crystal, space group, system, functional, remark, result, experiment
PdY₂Ge, Amm2, -, vdW-DF, -, computed VBM–CBM gap 0.0 eV, -
Mo₃ZrB₄, Pmm2, -, HSE06, doubtful: it includes the strain energy of another functional's geometry, enthalpy of formation -0.6 eV per atom, -
Al₃GaN₃As, Amm2, -, r2SCAN, -, volume per atom 13 Å3/atom, -
ScLuS₂BrCl, Pmm2, -, rVV10, -, lowest zone-center optical phonon frequency (negative if imaginary) 58.23 1/cm, -
KNaSeS, P3m1, -, WC, -, electron band mass 0.23 m0, -
InSc₅N₆, P2/m, -, r2SCAN, -, average distance from the In site to its 6 nearest neighbors 2.310 angstrom, -
TaYN₂O, Ima2, -, PBEsol, -, polycrystalline shear wave velocity 3.535 km s⁻¹; ΘD (elastic) 510.2 K, -
ZnLi₂GeTe₄, I4̄2m, -, PBEsol+D3(BJ), doubtful, hole eff. mass (directional harmonic avg.) 0.278 m0, -
CdInAlSe3Te, P1, "+3.6% uniaxial strain along [100], other dimensions held", PBEsol, -, strain energy Es 5.002 meV/atom; uniaxial stress (tension positive) 1.542 GPa, -
CoBiS, Pmn21, -, PET-OMat-S (machine-learned potential), -, G_Hill 56.34 GPa; modulus of elasticity (Hill average) 143.0 GPa; Voigt-Reuss-Hill Poisson ratio ν_VRH 0.269; polycrystalline longitudinal sound velocity 4.445 km s⁻¹; polycrystalline shear wave velocity 2.497 km s⁻¹; ΘD (elastic) 313.5 K, -
ZnSc2InN, P4/mmm, -, r2SCAN, -, enthalpy of formation -0.9 eV per atom, -
ZnCu₂I₃Cl, Cm, -, PBEsol, -, enthalpy of formation -0.5 eV per atom, -
MoHfGe₄, C2/m, on the lattice of NbMoGe4, rev-vdW-DF2, -, density of states N(E) averaged over approximately EF ± 0.2 eV 0.307 states/eV per atom, -
Pt₃Pd₃La₄Y₂, I4/mmm, -, optB88-vdW, doubtful: it includes the strain energy of another functional's geometry, enthalpy of formation -1.0 eV per atom, -
Mg2Cd3S3Te2, R3m, -, r2SCAN, -, computed VBM–CBM gap 0.6 eV, -
Al₂NP, R3m, -, vdW-DF2, -, enthalpy of formation -0.9 eV per atom, -
AgNaK₂F₆, Fm3̄m, on the lattice of K2NaCuF6, MS1, "doubtful: a missing or small moment may come from starting with too little spin, or none", density of states N(E) averaged over approximately EF ± 0.2 eV 0.887 states/eV per atom, -
Y3InO, Pm-3m, -, LDA, -, volume per atom 20 Å3/atom, -
palladium (Pd), -, +1.6% uniaxial strain along [111], HSE06, -, volume per atom 15 Å3/atom, unstrained Pd (Fm-3m): volume 14.75 Å³/atom (diffraction)
LiTiRhPb, F-43m, -, rSCAN, -, computed smallest valence-to-conduction band gap at the same k-point 1.507 eV, -
MgBaS₂O₈, R3̄, -, LDA, -, computed smallest valence-to-conduction band gap at the same k-point 6.082 eV, -
Ge₂Pb₅C, Pmm2, -, r2SCAN, without LO-TO splitting, maximum zone-center phonon frequency (no LO-TO splitting) 651 1/cm, -
Au₃RhV₄, I4/mmm, on the lattice of Ta4RhAu3, optPBE-vdW, -, magnetic moment 0.0 μB per atom, -
HHgOF, Pnma, -, AM05, -, computed smallest valence-to-conduction band gap at the same k-point 0.599 eV, -
ZnAg₂Sr, R3̄m, -, r2SCAN, -, electron-phonon resistivity at 300 K 13 uOhm cm, -
CdMgS₂, R3m, +1.5% biaxial strain in the (0001) plane, LDA, -, volume per atom 23 Å3/atom, -
NiCu2Zn, P4/mmm, -, r2SCAN+rVV10, -, density of states N(E) averaged over approximately EF ± 0.2 eV 0.261 states/eV per atom; mean Fermi velocity ⟨vF⟩ 6.977 10⁵ m/s, -
IrLiNa₂Br₆, P3̄m1, -, DD-PBE0, -, computed smallest valence-to-conduction band gap at the same k-point 4.616 eV, -
Sn₂As₂Te₅, Cm, -, r2SCAN, -, computed VBM–CBM gap 0.0 eV, -
ZrBaN₂, I4̄2d, -, PET-OMat-S (machine-learned potential), -, B0 79 GPa, -
Cu₂La₂Mg₂Si₃Ge, C2, -, HISS, -, volume per atom 19 Å3/atom, -
Al₂PTaO₈, Cmmm, -, r2SCAN+D3(BJ), -, volume per atom 9 Å3/atom, -